Computed values

Q: What does HSE give for beta-HgS [F-43m]?
A: The theoretical E_gap is 0.38 eV.
When HgS (F-43m) is measured, the optical gap is 0.54 eV (film, absorption edge from transmission and reflection).

Task: estimate the HSE06@PBE result for Hf3S4Se2 [#164] ((0001) biaxial strain, ε = +1.5%).
Answer: theoretical E_gap 1.55 eV

Q: What does GGA-PBEsol give for Zr2GaBiTe2 [#115]?
A: The a-axis length is 3.999 Å, the lattice parameter c is 8.661 Å, the theoretical density is 8.590 g/cm^3 and the mean distance to the closest neighbouring atom is 2.948 Å.

Task: estimate the DFT-LDA result for cubic barium fluoride (+1.6% [111] uniaxial strain, lateral dimensions fixed).
Answer: orientationally averaged electronic relative permittivity εr,∞ 2.358
Measurements on unstrained BaF2 (Fm-3m) find an electronic permittivity of 2.09.